Computed values

HSE06 predicts that a (010)-oriented slab of SrLa5Ag6 (about 8 Å thick ({110} on the underlying cubic axes), with Mg for the outermost Ag) has a theoretical bandgap of 0.00 eV.
r2SCAN predicts that the (100) face of stannite Cu2FeSnS4 (5.4 Å film) (remark: not the ground state) has a magnetic moment per atom of 0.50 Bohr magnetons per atom.
PBEsol predicts that Mg3NiIn3Ge2 (P-62m) (remark: without LO-TO splitting) has a highest optical phonon frequency at Γ of 209 1/cm.
r2SCAN gives the (100) face of GaAl2P2Sb (I-4m2) (10.0 Å film) an E_surf of 0.76 J m-2.
When CrB4 (Immm) is measured, the volume is 7.48 Å³/atom (293 K, diffraction). PBEsol gives oP10-CrB4 a volume per atom of 7.2 A^3/atom.
r2SCAN predicts that Ni5Zn2As (I4/mmm) has a length of lattice vector a of 3.633 Å, a lattice parameter c of 13.81 Å, a density of 9.096 g/cm³, an avg. NN distance r_NN of 2.485 Å and a separation of the closest pair of atoms of 2.482 Å.
PET-OMat-S (machine-learned potential) gives MnCo3Al2 (P4/mmm) (remark: without LO-TO splitting) a highest optical phonon frequency at Γ of 370 1/cm.
r2SCAN gives the (101) surface of Ti4Mo (I4/m) (8.7 Å film) an E_vac − E_F of 3.64 eV.